Simulation summary

r²SCAN run on zincblende magnesium sulfide finished: Tr(κL)/3 at 300 K = 44.27 W/(m·K), isotopically pure lattice thermal conductivity κ_pure at 300 K, averaged over x, y and z = 47.00 W/(m·K)
r²SCAN run on Zn4TeSe3 (P-43m) finished: Tr(κL)/3 at 300 K = 13.02 W/(m·K), isotopically pure lattice thermal conductivity κ_pure at 300 K, averaged over x, y and z = 13.58 W/(m·K)
GGA-PBEsol run on beta-tellurium trioxide finished: Tr(κL)/3 at 300 K = 48.85 W/(m·K), lattice contribution to the thermal conductivity normal to the c axis at 300 K = 41.71 W/(m·K), lattice thermal conductivity κL along c at 300 K = 63.14 W/(m·K), isotopically pure lattice thermal conductivity κ_pure at 300 K, averaged over x, y and z = 50.52 W/(m·K)
rev-vdW-DF2 run on cinnabar-type mercuric oxide (remark: doubtful: two programs disagree under rev-vdW-DF2) finished: Tr(κL)/3 at 300 K = 1.421 W/(m·K), lattice thermal conductivity κL along c at 300 K = 1.840 W/(m·K), isotopically pure lattice thermal conductivity κ_pure at 300 K, averaged over x, y and z = 1.425 W/(m·K)
GGA-PBEsol run on Au2GaAlO4 (Pmma) (remark: doubtful) finished: Tr(κL)/3 at 300 K = 20.97 W/(m·K), isotopically pure lattice thermal conductivity κ_pure at 300 K, averaged over x, y and z = 21.07 W/(m·K)
PET-MAD-S 1.6+D3(BJ) (machine-learned potential) run on delafossite copper indium oxide, +0.5% uniaxial strain along [0001] finished: Tr(κL)/3 at 300 K = 17.09 W/(m·K), lattice contribution to the thermal conductivity normal to the c axis at 300 K = 14.18 W/(m·K), lattice thermal conductivity κL along c at 300 K = 22.91 W/(m·K), isotopically pure lattice thermal conductivity κ_pure at 300 K, averaged over x, y and z = 17.39 W/(m·K)
PET-OMat-S (machine-learned potential) run on ordered Mg₀.₇₅Zn₀.₂₅O (P3m1) finished: Tr(κL)/3 at 300 K = 39.19 W/(m·K), lattice contribution to the thermal conductivity normal to the c axis at 300 K = 48.10 W/(m·K), lattice thermal conductivity κL along c at 300 K = 21.37 W/(m·K), isotopically pure lattice thermal conductivity κ_pure at 300 K, averaged over x, y and z = 42.53 W/(m·K)
GGA-PBEsol run on aluminum nitride (AlN) (F4̄3m) finished: Tr(κL)/3 at 300 K = 278.5 W/(m·K), isotopically pure lattice thermal conductivity κ_pure at 300 K, averaged over x, y and z = 279.0 W/(m·K) [measured: AlN (P63mc): thermal conductivity = 180 W/(m K) (substrate ceramic)]
PET-OMat-S+D3(BJ) (machine-learned potential) run on alpha-platinum dioxide (P6₃mc), -1% biaxial strain in the (0001) plane finished: Tr(κL)/3 at 300 K = 320.1 W/(m·K), lattice contribution to the thermal conductivity normal to the c axis at 300 K = 478.8 W/(m·K), lattice thermal conductivity κL along c at 300 K = 2.867 W/(m·K), isotopically pure lattice thermal conductivity κ_pure at 300 K, averaged over x, y and z = 348.9 W/(m·K)
PET-MAD-S 1.6 (machine-learned potential) run on Ga₄PN₃ (P6₃mc) finished: Tr(κL)/3 at 300 K = 51.84 W/(m·K), lattice contribution to the thermal conductivity normal to the c axis at 300 K = 46.21 W/(m·K), lattice thermal conductivity κL along c at 300 K = 63.08 W/(m·K), isotopically pure lattice thermal conductivity κ_pure at 300 K, averaged over x, y and z = 54.22 W/(m·K)
PET-OMAD-S (machine-learned potential) run on BeCu2SiSe4 (I-42m) finished: Tr(κL)/3 at 300 K = 8.734 W/(m·K), lattice contribution to the thermal conductivity normal to the c axis at 300 K = 9.489 W/(m·K), lattice thermal conductivity κL along c at 300 K = 7.224 W/(m·K), isotopically pure lattice thermal conductivity κ_pure at 300 K, averaged over x, y and z = 8.964 W/(m·K)
PET-MAD-S 1.6 (machine-learned potential) run on anatase titanium dioxide finished: Tr(κL)/3 at 300 K = 8.838 W/(m·K), isotopically pure lattice thermal conductivity κ_pure at 300 K, averaged over x, y and z = 8.863 W/(m·K) [measured: TiO2 (anatase, I41/amd): thermal conductivity = 5.7 W/(m K) (300 nm polycrystalline sputtered film, through-thickness, electrical conductivity below 3 S/m, pulsed light heating thermoreflectance)]
GGA-PBEsol run on sphalerite-type cadmium selenide, -1.6% uniaxial strain along [111] finished: Tr(κL)/3 at 300 K = 8.271 W/(m·K), lattice contribution to the thermal conductivity normal to the c axis at 300 K = 8.327 W/(m·K), lattice thermal conductivity κL along c at 300 K = 8.160 W/(m·K), isotopically pure lattice thermal conductivity κ_pure at 300 K, averaged over x, y and z = 8.557 W/(m·K) [measured: CdSe (hexagonal, P63mc): thermal conductivity = 6.9 W/(m K) (single crystal, along c, undoped); unstrained CdSe (P63mc): thermal conductivity = 0.063 W/(cm K) (300 K); unstrained CdSe (hexagonal, point group 6mm, P63mc): thermal conductivity = 6.2 W/(m K) (single crystal, in the basal plane, 293 K)]
PET-OMAD-S (machine-learned potential) run on ordered In₀.₂₅Al₀.₇₅As₀.₂₅P₀.₇₅ (R3m) finished: Tr(κL)/3 at 300 K = 25.28 W/(m·K), lattice contribution to the thermal conductivity normal to the c axis at 300 K = 31.76 W/(m·K), lattice thermal conductivity κL along c at 300 K = 12.32 W/(m·K), isotopically pure lattice thermal conductivity κ_pure at 300 K, averaged over x, y and z = 25.31 W/(m·K)
PET-OMAD-S (machine-learned potential) run on half-Heusler LuNiSb (F-43m), at 8 GPa finished: Tr(κL)/3 at 300 K = 12.79 W/(m·K), isotopically pure lattice thermal conductivity κ_pure at 300 K, averaged over x, y and z = 12.88 W/(m·K) [measured: LuNiSb (F-43m) at ambient pressure: thermal conductivity = 5.9 W/(m K) (polycrystal, 300 K, less the electrons' part, laser flash)]
r²SCAN run on magnesium cadmium zinc oxide Mg₄CdZnO₆ (P3̄m1), -1.6% uniaxial strain along [0001] finished: Tr(κL)/3 at 300 K = 10.56 W/(m·K), lattice contribution to the thermal conductivity normal to the c axis at 300 K = 12.20 W/(m·K), isotopically pure lattice thermal conductivity κ_pure at 300 K, averaged over x, y and z = 10.92 W/(m·K)
PET-MAD-S 1.6+D3(BJ) (machine-learned potential) run on Na4SeS (P4/mmm) finished: Tr(κL)/3 at 300 K = 5.026 W/(m·K), lattice contribution to the thermal conductivity normal to the c axis at 300 K = 5.267 W/(m·K), lattice thermal conductivity κL along c at 300 K = 4.543 W/(m·K), isotopically pure lattice thermal conductivity κ_pure at 300 K, averaged over x, y and z = 5.077 W/(m·K)
PET-OMat-S (machine-learned potential) run on Mg2ZnO3 (Immm) finished: Tr(κL)/3 at 300 K = 12.62 W/(m·K), isotopically pure lattice thermal conductivity κ_pure at 300 K, averaged over x, y and z = 12.87 W/(m·K)
PET-OMat-S (machine-learned potential) run on Zn₂CdS₂Se (Imm2) finished: Tr(κL)/3 at 300 K = 8.067 W/(m·K), isotopically pure lattice thermal conductivity κ_pure at 300 K, averaged over x, y and z = 8.301 W/(m·K)
PET-OMAD-S (machine-learned potential) run on IGZO (InGaZnO₄) (R3m), at 10 GPa finished: Tr(κL)/3 at 300 K = 20.29 W/(m·K), lattice contribution to the thermal conductivity normal to the c axis at 300 K = 25.19 W/(m·K), lattice thermal conductivity κL along c at 300 K = 10.47 W/(m·K), isotopically pure lattice thermal conductivity κ_pure at 300 K, averaged over x, y and z = 20.86 W/(m·K)
PET-MAD-S 1.6 (machine-learned potential) run on ordered Ga₀.₂₅Al₀.₇₅N (P3m1) finished: Tr(κL)/3 at 300 K = 142.7 W/(m·K), lattice contribution to the thermal conductivity normal to the c axis at 300 K = 173.4 W/(m·K), lattice thermal conductivity κL along c at 300 K = 81.48 W/(m·K), isotopically pure lattice thermal conductivity κ_pure at 300 K, averaged over x, y and z = 147.9 W/(m·K)
PET-OMat-S+D3(BJ) (machine-learned potential) run on ordered Ga₀.₂Al₀.₈N (I4/m), at 16 GPa finished: Tr(κL)/3 at 300 K = 47.38 W/(m·K), lattice contribution to the thermal conductivity normal to the c axis at 300 K = 44.12 W/(m·K), lattice thermal conductivity κL along c at 300 K = 53.90 W/(m·K), isotopically pure lattice thermal conductivity κ_pure at 300 K, averaged over x, y and z = 47.87 W/(m·K)
r²SCAN run on LiHfPtTl (F-43m) finished: Tr(κL)/3 at 300 K = 4.470 W/(m·K), isotopically pure lattice thermal conductivity κ_pure at 300 K, averaged over x, y and z = 4.496 W/(m·K)
PET-OMAD-S+D3(BJ) (machine-learned potential) run on 2H-tungsten diselenide, -1.5% uniaxial strain along [11-20] finished: Tr(κL)/3 at 300 K = 43.87 W/(m·K), lattice contribution to the thermal conductivity normal to the c axis at 300 K = 63.00 W/(m·K), lattice thermal conductivity κL along c at 300 K = 5.602 W/(m·K), isotopically pure lattice thermal conductivity κ_pure at 300 K, averaged over x, y and z = 48.27 W/(m·K) [measured: unstrained WSe2 (P63/mmc): thermal conductivity = 40 W/(m K) (in the basal plane, 295 K, time-domain thermoreflectance), thermal conductivity = 2.2 W/(m K) (along c, 295 K, time-domain thermoreflectance)]